Calculated properties

| crystal | symmetry | lab value | method | remark | E_form [eV per atom] |
|---|---|---|---|---|---|
| Ca2SF2 | P-3m1 | - | DFT (LDA) | - | -3.44 |
| scandium antimonide | P4/mmm | ScSb (Fm-3m): formation enthalpy = -224 kJ/mol (298 K, direct synthesis calorimetry) | PET-OMat-S (machine-learned potential) | - | -0.61 |
| K2CdCl2Br2 | I4/mmm | - | SCAN | - | -1.77 |
| Cd3Zn2STe4 | Cm | - | OFR2 | doubtful: it includes the strain energy of another functional's geometry | -0.52 |
| Sr4Bi2Se | I4/mmm | - | DFT-r2SCAN | - | -1.33 |
| ZnSe | P63/mmc | ZnSe (F-43m): formation enthalpy = -163 kJ/mol (298 K) | DFT-r2SCAN | doubtful: it includes the strain energy of another functional's geometry | -0.51 |
| V4MoGe3 | I4/mcm | - | DFT-HSE06 | - | -0.37 |
| CoPt5 | P4/mmm | - | MACE-MPA-0 (machine-learned potential) | - | -0.05 |
| CoAgCu6 | P2/m | - | SevenNet-l3i5 (machine-learned potential) | - | 0.13 |
| CaIrIn2 | Cmcm | - | DFT-r2SCAN | - | -0.56 |
| FeGaSi | C2/m | - | DFT-PBEsol | - | -0.23 |
| HgGe2SnTe4 | Cmmm | - | DFT-PBEsol | - | -0.12 |
| Cs2CdSi | Cmcm | - | DFT-PBEsol | - | -0.02 |
| Au2Pb3 | P63/mmc | - | DFT-HSE06 | - | -0.05 |
| La2Pd6In | P-3m1 | - | DFT-PBEsol | - | -0.72 |
| NbPtIn | P-62m | - | DFT-r2SCAN | doubtful: it includes the strain energy of another functional's geometry | -0.37 |
| MoGe3S4Se4 | P3m1 | - | rev-vdW-DF2 | - | -0.28 |
| molybdenum monoarsenide | Cmcm | - | mBEEF | doubtful: it includes the strain energy of another functional's geometry | -0.18 |
| RuPdSi4 | R-3m | - | DFT (LDA) | - | -0.34 |
| VCu3 | Pm-3m | - | DFT-PBEsol | - | 0.26 |
| Nb2Ta3Mo4 | P-3m1 | - | DFT-PBEsol | - | -0.15 |
| Cs2CrOBr5 | I4mm | - | BEEF-vdW | doubtful: it includes the strain energy of another functional's geometry | -1.46 |
| Ba2Pt | R-3m | - | vdW-DF3-opt1 | - | -0.65 |
| Mn4VPtC2 | Immm | - | MACE-MPA-0 (machine-learned potential) | doubtful: it relaxed to a cell whose proportions differ from the given one's by over 8% | -0.22 |